half-Heusler YPtBi, -0.8% uniaxial strain parallel to [001]; DFT-PBEsol (remark: without LO-TO splitting); top zone-centre optical mode: 167 1/cm
AgTlI$_2$ (I4/mcm), (001) in-plane biaxial strain of +0.5%; SevenNet-0 (machine-learned potential) (remark: without LO-TO splitting); top zone-centre optical mode: 105 1/cm
ordered Sn$_{0.375}$Si$_{0.625}$ (Cmm2); DFT-PBEsol (remark: without LO-TO splitting); top zone-centre optical mode: 428 1/cm
Li$_2$AlPTe (P4/mmm); DFT-PBEsol (remark: without LO-TO splitting); top zone-centre optical mode: 445 1/cm
ordered PbTe$_{0.5}$S$_{0.5}$ (P4/mmm), [110], [001] shear strain component = +5.4%; DFT-PBE (remark: without LO-TO splitting); top zone-centre optical mode: 89 1/cm
Bi$_2$Te$_3$, 2D sheet, -1% in-plane biaxial strain; PBE+D3(BJ) (remark: without LO-TO splitting); top zone-centre optical mode: 154 1/cm
TiWNi$_3$Al$_3$ (R3m); SevenNet-l3i5 (machine-learned potential) (remark: without LO-TO splitting); top zone-centre optical mode: 329 1/cm
InScSTe$_2$, 2D sheet; DFT-PBEsol (remark: without LO-TO splitting); top zone-centre optical mode: 278 1/cm
GaBAsSb (R3m); revPBE (remark: without LO-TO splitting); top zone-centre optical mode: 673 1/cm
γ-Ge$_3$N$_4$ (Fd$\bar{3}$m); DFT-PBE (remark: without LO-TO splitting); top zone-centre optical mode: 797 1/cm [experiment: highest zone-centre phonon = 856 cm⁻¹ (powder, Raman spectroscopy)]
ordered Sn$_{0.2}$Si$_{0.8}$C (I$\bar{4}$m2); DFT (r2SCAN) (remark: without LO-TO splitting); top zone-centre optical mode: 896 1/cm
ordered Ga$_{0.4}$Al$_{0.6}$As (I$\bar{4}$m2); DFT-PBE (remark: without LO-TO splitting); top zone-centre optical mode: 376 1/cm
AgIn (C2/m), (001) in-plane biaxial strain of -1.2%; DFT-PBEsol (remark: without LO-TO splitting); top zone-centre optical mode: 162 1/cm
β-HfNCl, (0001) in-plane biaxial strain of +1%; PBE+D3(BJ) (remark: without LO-TO splitting); top zone-centre optical mode: 616 1/cm [experiment: unstrained HfNCl (R-3m): highest zone-centre phonon = 633 cm⁻¹ (Raman spectroscopy)]
MgGe$_2$ZrO$_5$ (P3m1), (0001) plane strained biaxially by +1.5%, remaining dimensions unchanged; r2SCAN+rVV10 (remark: without LO-TO splitting); top zone-centre optical mode: 696 1/cm
ordered Cd$_{0.5}$Zn$_{0.5}$Te (P$\bar{4}$m2); r2SCAN+D3(BJ)-ATM (remark: without LO-TO splitting); top zone-centre optical mode: 171 1/cm